Computed values

formula	symmetry	case	theory	remark	result	experiment
NiAs-type PdTe	-	biaxially strained by -1.2% in the (101̄0) plane	r²SCAN	without LO-TO splitting	highest phonon wavenumber at q = 0 (without LO–TO splitting) 179 cm⁻¹	-
Hg₄Se₂STe	Pm, #6	-	PET-OMat-S (machine-learned potential)	-	wavenumber of the lowest-lying optical phonon at the Brillouin zone centre (negative if imaginary) 13.24 cm⁻¹	-
SrHfO3	Cmcm	-1.5% biaxial strain in the (010) plane	r²SCAN	-	calculated Eg^dir 4.680 eV	SrHfO3 (Pnma): band gap = 6.1 eV (film, spectroscopic ellipsometry)
CdCaOS	P6₃mc, #186	constrained to the CaCdOSe lattice	HSE	without LO-TO splitting	highest phonon wavenumber at q = 0 (without LO–TO splitting) 522 cm⁻¹	-
Nb2Ti2GeSi	P4mm	-	MACE-MPA-0 (machine-learned potential)	-	shear modulus (VRH average) 65.42 GPa; Young's modulus (Voigt–Reuss–Hill average) 171.7 GPa; elastic constant C11 193.3 GPa; elastic constant C12 162.6 GPa; elastic constant C13 96.25 GPa; elastic constant C33 278.4 GPa	-
GeTi₂SiSb₂	P4̄m2, #115	-	optB86b-vdW	-	density of states within about 0.2 eV of the Fermi energy 0.466 states/eV per atom	-
IrPt2Al2	P-3m1	at 20 GPa	vdW-DF-cx	-	V/N 14.0 A^3/atom	-
IrGe	P2₁3, #198	-	HISS	-	wavenumber of the lowest-lying optical phonon at the Brillouin zone centre (negative if imaginary) 102.8 cm⁻¹	-
Ti	P6/mmm, #191	-	HSE	-	V/N 16.9 A^3/atom	Ti (P63/mmc): volume = 17.66 Å³/atom (diffraction)
BaGe2	I41/amd	on the lattice of BaSi2	HSE	-	calculated bandgap energy 0.00 eV	unstrained BaGe2 (orthorhombic, Pnma): band gap = 1.0 eV
ordered TaSi₀.₅Ge₀.₅	Cmmm, #65	-	GGA-PBEsol	-	density of states within about 0.2 eV of the Fermi energy 0.424 states/eV per atom; Fermi velocity averaged over the Fermi surface 7.313 10⁵ m/s; shear modulus (VRH average) 82.28 GPa; Young's modulus (Voigt–Reuss–Hill average) 214.9 GPa; Poisson's ratio (Voigt–Reuss–Hill average) 0.306; longitudinal acoustic velocity (polycrystalline average) 4.939 km s⁻¹	-
ThLi₂Cs₂O₄	C2/m, #12	-	r²SCAN	-	total (electronic + ionic) dielectric constant 13.9	-
Zn₃CdSe₃Te	R3m, #160	-	GGA-PBEsol	without LO-TO splitting	highest phonon wavenumber at q = 0 (without LO–TO splitting) 202 cm⁻¹	-
BiInCdMg	Pmmm, #47	ε_[001] = -1.6%, uniaxial	r²SCAN	-	longest center-to-vertex distance in the Cd coordination polyhedron 3.429 angstrom	-
BiBa₂I	R3̄m, #166	-	PET-OMAD-S (machine-learned potential)	-	wavenumber of the lowest-lying optical phonon at the Brillouin zone centre (negative if imaginary) 50.70 cm⁻¹; Tr(κL)/3 at 300 K 0.852 W/(m·K); phonon thermal conductivity perpendicular to the c-axis at 300 K 0.962 W/(m·K); c-axis lattice thermal conductivity at 300 K 0.632 W/(m·K); orientation-averaged phonon thermal conductivity at 300 K for isotopically pure material 0.852 W/(m·K)	-
Ru₂CaGeAs	I4mm, #107	-	HSE	-	density of states within about 0.4 eV of the Fermi energy 0.340 states/eV per atom	-
CuAcF₆	C2/m, #12	external pressure of 2.5 GPa	GGA-PBEsol	-	calculated bandgap energy 0.89 eV	-
PbCs₂Cl₃I	I4mm, #107	-	LDA	-	V/N 38.0 A^3/atom	-
Ge₅S₂SeTe₂	C2/m, #12	-	r²SCAN	doubtful: the gap is so narrow that the bands may be inverted	hole effective mass mh* harmonically averaged over directions 0.029 m₀	-
Be₂C₃	Pnnm, #58	ε_[010] = +2.4%, uniaxial	HSE	-	calculated bandgap energy 1.70 eV	-
2H-WSe2	P63/mmc	+1.5% shear strain between [11-20] and [0001]	PET-OMat-S+D3(BJ) (machine-learned potential)	-	ΔE vs. the undeformed cell 0.234 meV/atom; tangential stress 0.244 GPa	-
GaAlIn₂P₂Sb₂	Cm, #8	-	TPSSh	-	calculated bandgap energy 0.93 eV	-
In₂CuZr	P4/mmm, #123	-	r²SCAN	-	mass density 8.233 g cm⁻³; average nearest-neighbour interatomic distance 3.005 angstrom; length of lattice vector a 4.294 angstrom; cell parameter along the c axis 4.204 angstrom; mean Cu-site bond distance (CN = 12) 3.015 angstrom	-
Pb₂Cu₂ScCa	P3̄m1, #164	biaxially strained by +0.5% in the (0001) plane	vdW-DF3-opt2	-	V/N 21.9 A^3/atom	-
Be₂HgCd₂Te₅	R3m, #160	-	TM	-	V/N 29.2 A^3/atom	-
InAgAu₂	I4̄m2, #119	-	GGA-PBEsol	-	ρ × λ (directional average) 10.67 10⁻¹⁶ Ω m²; ρ0λ within the basal plane 9.972 10⁻¹⁶ Ω m²; bulk resistivity × MFP, c direction 12.40 10⁻¹⁶ Ω m²; Poisson's ratio (Voigt–Reuss–Hill average) 0.403; longitudinal acoustic velocity (polycrystalline average) 3.374 km s⁻¹; polycrystalline shear wave velocity 1.359 km s⁻¹	-
K4Pd2Te3Se	Cm	-	HSE	-	calculated bandgap energy 1.05 eV	-
AlTaO4	I41md	-	SCAN0	-	calculated Eg^dir 5.329 eV	-
Hf4InGaO2	P-6m2	-	r2SCAN+D3(BJ)	-	density of states within about 0.2 eV of the Fermi energy 0.525 states/eV per atom	-
InRuZr₂	P4/mmm, #123	external pressure of 4 GPa	r²SCAN	-	wavenumber of the lowest-lying optical phonon at the Brillouin zone centre (negative if imaginary) 85.38 cm⁻¹	-
M-TaYO₄	-	external pressure of 3 GPa	DSH	-	calculated Eg^dir 7.006 eV	TaYO4 (C2/c) at ambient pressure: optical gap = 5.0 eV (single crystal, absorption edge from Tauc plots of polarized transmittance)
Rh₄TiHf₃As₄	P4̄3m, #215	-	HSE	without LO-TO splitting	highest phonon wavenumber at q = 0 (without LO–TO splitting) 262 cm⁻¹	-